Y3InN4 (Cmmm) by r2SCANh -> calculated energy gap 1.9 eV
ZrSnN2Cl2, 2D form, -2% in-plane biaxial strain by HSE06@PBE -> calculated energy gap 2.7 eV
TiSO5 (Pnma), strained +4.5% in shear between [100] and [001] by HSE06 -> calculated energy gap 3.6 eV
TlScF4 (P4/mmm) by PBE0 -> calculated energy gap 6.6 eV
SnMoS3Se (P3m1), under an applied pressure of 6 GPa by PBE+D3(BJ) (remark: doubtful: the gap is so narrow that the bands may be crossed or inverted) -> calculated energy gap 0.0 eV
MgZn2O3 (P63mc) by HSE06@PBE -> calculated energy gap 3.2 eV [experimental value: MgZn2O3 (alloy, P63mc): band gap 3.99 eV (film, optical transmission)]
Hf2GeO6 (P-3m1) by LDA (VWN) -> calculated energy gap 2.2 eV
Li8HfO6 (R-3), +1.5% biaxial strain parallel to (0001) by GLLB-SC -> calculated energy gap 8.9 eV
MnFePtNi (P4mm), -1.6% biaxial strain parallel to (110) by PBEsol -> calculated energy gap 0.0 eV
CuCoAl2 (I4/mmm) by PBE -> calculated energy gap 0.0 eV
K2HF (P4/mmm), +1% biaxial strain parallel to (110) by GW (G₀W₀@PBE) -> calculated energy gap 6.9 eV
w-BN (P63mc), +1.5% biaxial strain parallel to (0001) by mBJ -> calculated energy gap 6.8 eV [experimental value: unstrained BN (hexagonal, P63/mmc): band gap 6.4 eV (approximate)]
BAs (P63/mmc), [11-20] axis strained uniaxially by +1.5% by B3PW91 -> calculated energy gap 0.0 eV [experimental value: unstrained BAs (cubic (zinc blende), F-43m): band gap 1.82 eV (single crystal, 300 K, UV-visible absorption)]
ZrSiO4 (F-43m) by PBE+U -> calculated energy gap 4.9 eV [experimental value: ZrSiO4 (I41/amd): band gap 7.1 eV (estimate from synchrotron-excited luminescence spectra)]
Ta5Nb (Pmmm) by PBE -> calculated energy gap 0.0 eV
Ga6P5As (Pmm2), +0.8% biaxial strain in the (100) plane by LDA -> calculated energy gap 0.9 eV
In2AlAs2Sb (Imm2) by GW (G₀W₀@PBE) -> calculated energy gap 0.8 eV
AgCrTe2 (R3m) by revPBE+U -> calculated energy gap 0.0 eV
CdPb (P-6m2) by LDA+SOC -> calculated energy gap 0.0 eV
WHfTe4, 2D form by HSE06 -> calculated energy gap 0.0 eV
ordered Ge0.125Si0.875 (R3m) by PBE -> calculated energy gap 0.6 eV
TiNb2CN2 (P-6m2) by PBEsol -> calculated energy gap 0.0 eV
Li7SbO6 (R3), strained +1.2% in shear between [1-100] and [11-20] by HSE06@PBE -> calculated energy gap 5.5 eV
cubic KNbO3, +2.25% biaxial strain parallel to (001) by HSE06@PBE (remark: doubtful: a single step from semilocal orbitals may not be sound here) -> calculated energy gap 3.3 eV
SnSSe, 2D form, +1% in-plane biaxial strain by HSE06@PBE -> calculated energy gap 1.6 eV
Zn3SeTe2 (C222) by r²SCAN -> calculated energy gap 0.8 eV
AgAs3 (Pm-3m) by PBE -> calculated energy gap 0.0 eV
GeSi2O6 (C222), uniaxially strained by +3% along [010], zero transverse strain by HSE06@PBE -> calculated energy gap 6.2 eV
SrAl2ZrO6 (I-42m) by HSE06 -> calculated energy gap 4.3 eV
La3Pb7 (Cmmm) by PBE -> calculated energy gap 0.0 eV
TaPtGe (P4/nmm), under an applied pressure of 6 GPa by LAK -> calculated energy gap 0.0 eV
SnCdO2 (P21/m), on the lattice of SnZnO2 by PBE+D3(BJ) -> calculated energy gap 0.1 eV